First-principles data

Compound  Space group  System  observed  Theory  Result
NbTaY2O8  P2, No. 3  -  -  MACE-MPA-0+D3(BJ) (machine-learned potential)  volume 12.5 Å³/atom
ZrAl2BaO6  R32, No. 155  -  -  PBE0@PBE  computed band gap 5.69 eV
GaScO3  Pm-3m, No. 221  -  -  r2SCAN meta-GGA  formation energy -2.34 eV/atom
Ta6CN2  C2/m, No. 12  (001)-plane biaxial strain: +2.4%  -  r2SCAN meta-GGA  longest distance from Ta to its first shell of neighbours 2.201 Å; strain normal to the (001) plane -2.554 %
FeYS3  Pm-3m, No. 221  keeping the LaFeS3 lattice  -  DFT (PBEsol)  magnetic moment 0.53 μB/atom
Al3Zr10As3  P-62m, No. 189  keeping the Zr10Al3Sb3 lattice  -  DFT (PBEsol)  density of states within about 0.4 eV of the Fermi level 0.627 states/eV per atom
tin telluride  Pnma, No. 62  -  SnTe (Fm-3m): volume = 31.11 Å³/atom (diffraction)  rVV10  volume 34.1 Å³/atom
Nb4Ta3P7  C2/m, No. 12  -  -  DFT (PBEsol)  computed band gap 0.00 eV
orthorhombic GeS  Pnma  -  volume = 20.48 Å³/atom (diffraction)  DFT-LDA  volume 18.9 Å³/atom
rhombohedral molybdenum disulfide  -  (0001)-plane biaxial strain: -2%  -  PET-MAD-S 1.6+D3(BJ) (machine-learned potential)  energy relative to the unstrained cell 13.66 meV/atom; mean in-plane stress, positive in tension -6.018 GPa
Zn8S7Se  P3m1  -  -  PBE0@PBE  computed band gap 3.67 eV
Co5CuS8  F-43m, No. 216  (111)-plane biaxial strain: -0.5%  -  DFT (PBEsol)  volume 14.0 Å³/atom
Sn2Pb2Se3S  I4/mmm, No. 139  at 1.5 GPa  -  PET-OMat-S (machine-learned potential)  volume 27.4 Å³/atom
MnFeNi  Imm2  +2.4% biaxial strain in the (001) plane  -  MEAM (force field)  energy relative to the unstrained cell 10.37 meV/atom; mean in-plane stress, positive in tension 5.798 GPa
SnHfSSe3  P3m1, No. 156  (0001)-plane biaxial strain: +2%  -  r2SCAN+D3(BJ)  lattice constant a 3.819 Å; lattice constant c 12.12 Å; density 6.143 g/cm³; mean distance to the nearest neighbour 2.663 Å; shortest distance from Hf to its first shell of neighbours 2.677 Å; longest distance from Hf to its first shell of neighbours 2.680 Å
PdPtSi  F-43m, No. 216  -  -  SevenNet-l3i5 (machine-learned potential)  longitudinal speed of sound in a polycrystal 4.678 km/s; transverse speed of sound in a polycrystal 1.774 km/s; elastic Debye temperature 239.3 K
ordered HgSe0.4Te0.6  R3m, No. 160  (001)-plane biaxial strain: +1%  -  r2SCAN meta-GGA  volume 33.5 Å³/atom
γ-titanium monohydride  P42/mmc, No. 131  -  -  TPSS  density of states within about 0.2 eV of the Fermi level 0.535 states/eV per atom; mean Fermi velocity 2.629 10⁵ m/s
stishovite (SiO2)  P42/mnm  +3.6% shear strain between [001] and [100]  -  CHGNet 0.3.0 (machine-learned potential)  energy relative to the unstrained cell 6.190 meV/atom; shear stress 6.875 GPa
BaSn3O4  Cm  -  -  rev-vdW-DF2  volume 18.5 Å³/atom
SnIn5  R32, No. 155  -  -  MACE-MPA-0 (machine-learned potential)  volume 27.4 Å³/atom
ilmenite-type NiMnO3  -  (11-20)-plane biaxial strain: -2.4%  unstrained NiMnO3 (R-3): saturation moment per atom = 0.152 μB (0 K)  r2SCAN meta-GGA  magnetic moment 0.20 μB/atom
AlB3N4  Imm2, No. 44  at 1 GPa  -  PBE0@PBE  computed smallest direct gap 4.819 eV
ordered Hf0.5Zr0.5C  R-3m, No. 166  (0001)-plane biaxial strain: -1.5%  -  DFT (PBE)  density of states within about 0.2 eV of the Fermi level 0.144 states/eV per atom